| compound | space group | system | method | remark | minimum over k of Ec(k) − Ev(k) in r2SCAN-based G0W0 [eV] | ΔEg (direct minus fundamental, G0W0 from r²SCAN) [eV] | experiment |
|---|---|---|---|---|---|---|---|
| Al₂O₇Si₂ | C2/c | start: r²SCAN | G0W0@r2SCAN | - | 8.88 | 0.00 | - |
| defect chalcopyrite CdAl2S4 | I-4 | start: r²SCAN | G0W0@r2SCAN | - | 4.64 | 0.04 | band gap 3.82 eV (single crystal, 295 K, transmittance and reflectance) |
| Ba₂GeP₂ | P2₁/c | start: r²SCAN | G0W0@r2SCAN | - | 1.33 | 0.24 | - |
| ordered Mg₀.₂₅Cd₀.₇₅Se | P4̄3m | start: r²SCAN | G0W0@r2SCAN | - | 2.38 | 0.00 | - |
| α-bismuth tantalate | - | start: r²SCAN | G0W0@r2SCAN | - | 4.67 | 0.05 | BiTaO4 (P-1): band gap 2.77 eV (powder, UV-visible diffuse reflectance) |
| IrSb2 | P21/c | start: r²SCAN | G0W0@r2SCAN | - | 1.04 | 0.23 | - |
| ordered Mg₀.₂₅Zn₀.₇₅Se | I4̄2m | start: r²SCAN | G0W0@r2SCAN | - | 3.20 | 0.00 | - |
| tetragonal thallium indium diselenide | I4/mcm | start: r²SCAN | G0W0@r2SCAN | - | 1.55 | 0.00 | smallest direct gap 1.36 eV (TlSe type, single crystal, forbidden direct transition, extrapolated to zero pressure, optical absorption) |
| Na2BeB2O5 | C2/c | start: r²SCAN | G0W0@r2SCAN | - | 8.59 | 0.04 | - |
| Ba₂O₁₈Ta₄Ti₃ | P2₁/c | - | G0W0@r2SCAN | - | 5.00 | 0.07 | - |
| SmSnF7 | P21/c | - | G0W0@r2SCAN | 4f levels left out | 9.98 | 0.00 | - |
| Se₂TeY₂ | Immm | start: r²SCAN | G0W0@r2SCAN | - | 3.02 | 0.41 | - |